First-principles data

| Crystal | Symmetry | Case | experimental value | Theory | Average volume per atom [Å³ per atom] |
|---|---|---|---|---|---|
| InTe2 | P-3m1 | - | - | r2SCAN meta-GGA | 30.7 |
| Y5AgIn4 | P4/mmm | - | - | PET-OMat-S (machine-learned potential) | 26.2 |
| Nb3W3Mo2 | Cmm2 | +2% uniaxial strain parallel to [100] | - | DFT (PBEsol) | 16.3 |
| Fe2PdNi5 | Pbam | +1% (001) biaxial strain | - | DFT (PBEsol) | 11.3 |
| ω-titanium | - | +0.5% uniaxial strain parallel to [0001] | unstrained Ti (P63/mmc): volume = 17.66 Å³/atom (diffraction) | HSE06 hybrid DFT | 17.0 |
| Pb3ZrTi2O9 | Pm | +0.8% uniaxial strain parallel to [001] | - | PET-MAD-S 1.6 (machine-learned potential) | 13.5 |
| NiPtF6 | P312 | - | NiPtF6 (R-3): volume = 12.00 Å³/atom (diffraction) | PET-OMat-S (machine-learned potential) | 12.2 |
| CoSc2O | R-3m | - | - | DFT (PBEsol) | 13.2 |
| rocksalt strontium oxide | Fm-3m | +1% (110) biaxial strain | unstrained SrO (Fm-3m): volume = 17.18 Å³/atom (diffraction) | PET-OMAD-S (machine-learned potential) | 17.0 |
| LaAuSnS3 | Cmcm | - | - | r2SCAN meta-GGA | 26.3 |
| V2Co3NiSi6 | R3m | - | - | DFT (PBEsol) | 12.9 |
| Ni3CuAl2 | P3m1 | - | - | DFT-LDA | 11.4 |